First-principles data

Compound  Symmetry  System  Theory  Remark  Result  lab value
Nb₄CAs₃  P3m1, #156  -  PET-MAD-S 1.6 (machine-learned potential)  without LO-TO splitting  highest-frequency Γ mode without LO–TO splitting 590 cm-1  -
AlB₄N₅  R3m, #160  -  GFN1-xTB (tight binding)  -  mean atomic volume 7 Å³/atom  -
HfPtS4  P2/m  -3.6% biaxial strain in the (100) plane  rev-vdW-DF2  -  directionally averaged hole effective mass (harmonic mean) 0.584 m₀; mean biaxial stress (tension positive) -5.789 GPa  -
ZrSnS₄ (zirconium tin sulfide)  P4̄m2, #115  -  PBEsol  -  ΔHf -0.8 eV/atom  -
alpha-Sn  Fd3̄m, #227  -  PBEsol  -  electronic density of states near the Fermi level (within about 0.2 eV) 0.096 states/eV per atom  -
MoReS₄ (molybdenum rhenium sulfide)  Cm, #8  -  rev-vdW-DF2  -  unit-cell edge length a 12.42 angstrom; b lattice parameter 3.136 angstrom; unit-cell parameter c 5.498 angstrom; density ρ 6.437 g/cm3; average distance from each atom to its closest neighbor 2.395 angstrom; angle β between the conventional lattice vectors a and c 98.61 deg  -
MgAl₂ZrO₆ (magnesium aluminum zirconium oxide)  P4/mmm, #123  -  MACE-MPA-0 (machine-learned potential)  -  C44 113.5 GPa; Poisson's ratio (Voigt–Reuss–Hill average) 0.236; longitudinal sound velocity vl (polycrystalline) 8.863 km/s; shear sound speed (polycrystalline) 5.207 km/s; Debye temperature (elastic) 804.6 K  -
CsLuTi₂O₆ (cesium lutetium titanium oxide)  Amm2, #38  -  HSE06  -  calculated direct band gap 4.837 eV  -
Li2MgSb2O7  I4/mmm  at 3 GPa  PBE  -  ΔV/V0 -2.872 %  -
wurtzite GeC  -  started as wurtzite  HSE06  -  calculated direct band gap 4.003 eV  -
ordered Ga₀.₅Al₀.₅As  Cm, #8  +0.75% uniaxial strain along [100]  CHGNet 0.3.0 (machine-learned potential)  -  strain energy Es 0.136 meV atom⁻¹; σ_uniaxial (tensile > 0) 0.260 GPa  -
intermetallic FeAuNi₂  Pmma, #51  -  revPBE  -  mean atomic volume 13 Å³/atom  -
Ga₂SbPAs₂  I4̄m2, #119  -  PW91  doubtful: it includes the strain energy of another functional's geometry  ΔHf 0.0 eV/atom  -
intermetallic Dy₂FeRh₂Sn₅  Cmc2₁, #36  -  PBE  -  ΔHf -0.5 eV/atom  -
Mg₃PAs  Cmme, #67  -3% biaxial strain in the (100) plane  PBE  -  longest As–neighbour distance in the first coordination sphere 2.664 angstrom; strain perpendicular to the (100) plane 1.799 %  -
SrCaZr₂O₆ (strontium calcium zirconium oxide)  P4/mmm, #123  -  PW91  -  me* 0.51 m₀  -
VNiCu  Imm2  -1.5% uniaxial strain along [001]  vdW-DF-cx  doubtful: it includes the strain energy of another functional's geometry  strain energy Es 2.567 meV atom⁻¹  -
ordered TiS₁.₅Se₀.₅  -  two-dimensional crystal  HSE06  -  calculated direct band gap 1.222 eV  -
TiWCN  R3m, #160  -  PBEsol  -  density ρ 10.83 g/cm3; average distance from each atom to its closest neighbor 2.115 angstrom; unit-cell edge length a 3.026 angstrom; unit-cell parameter c 14.95 angstrom; average nearest-neighbor distance at the 6-coordinate W site 2.162 angstrom  -
cubic CrN  -  -  r2SCAN  not the ground state  electronic density of states near the Fermi level (within about 0.2 eV) 0.529 states/eV per atom; Fermi-surface average of vF 2.574 10⁵ m/s; near-EF spin polarization 80.20 %; largest local spin magnetic moment μ_spin 2.370 μ_B  ordered moment 2.4 μB (for Cr, in the orthorhombic phase below the Néel point, by neutron diffraction)
chalcopyrite MgSiN₂  -  +1% uniaxial strain along [110]  PBEsol  -  strain energy Es 0.580 meV atom⁻¹; σ_uniaxial (tensile > 0) 1.792 GPa  -
rutile SnO2  P42/mnm  -  r2SCAN  -  C33 437.7 GPa; C44 99.52 GPa; Poisson's ratio (Voigt–Reuss–Hill average) 0.295; longitudinal sound velocity vl (polycrystalline) 7.000 km/s; shear sound speed (polycrystalline) 3.772 km/s; Debye temperature (elastic) 546.3 K  C33 449.6 GPa (single crystal), C44 103.1 GPa (single crystal, 300 K), Poisson's ratio 0.29 (single crystal, Voigt-Reuss-Hill average of ultrasonic elastic constants), longitudinal speed of sound 6.91 km/s (rutile, polycrystal), transverse speed of sound 3.809 km/s (single crystal, Voigt-Reuss-Hill average of ultrasonic elastic constants), Debye temperature 563 K (rutile)
ordered Mg₀.₅Zn₀.₅Se  R3m, #160  -  PET-OMat-S+D3(BJ) (machine-learned potential)  -  mean atomic volume 24 Å³/atom  -
Hf₂NTe  Pmm2, #25  -  PBE  -  electronic density of states near the Fermi level (within about 0.2 eV) 0.478 states/eV per atom; Fermi-surface average of vF 3.645 10⁵ m/s  -
GeSiN₂O  Cm, #8  -2.4% uniaxial strain along [001]  PBEsol  -  strain energy Es 6.266 meV atom⁻¹; σ_uniaxial (tensile > 0) -6.249 GPa  -
fluorite-type CoSi₂  Fm3̄m, #225  -3% uniaxial strain along [110]  GFN1-xTB (tight binding)  -  strain energy Es 3.854 meV atom⁻¹; σ_uniaxial (tensile > 0) -2.838 GPa  -
Pb₃CdSeTe₃  Pmmm, #47  -3.6% uniaxial strain along [010]  r2SCAN  doubtful  strain energy Es 16.54 meV atom⁻¹  -
Mg₂CdZnSe₄ (magnesium cadmium zinc selenide)  Pm, #6  -2% uniaxial strain along [100]  PBE  -  frequency of the lowest Γ-point optical mode (negative values denote imaginary frequencies) 40.69 cm-1  -
Li₂TaOsO₆ (lithium tantalum osmium oxide)  R3, #146  -2.4% biaxial strain in the (0001) plane  PBE  -  calculated VBM–CBM gap 0.0 eV  -
TiS3  -  sheet  LDA  -  ionization potential 5.6 eV  -
Li2MnO2F  Cc  -  HSEsol  -  largest local spin magnetic moment μ_spin 3.757 μ_B  -
chalcopyrite AgAlSe₂  -  -4.5% biaxial strain in the (100) plane, other dimensions held  PBE  -  calculated VBM–CBM gap 1.4 eV  unstrained AgAlSe2 (I-42d): band gap 2.55 eV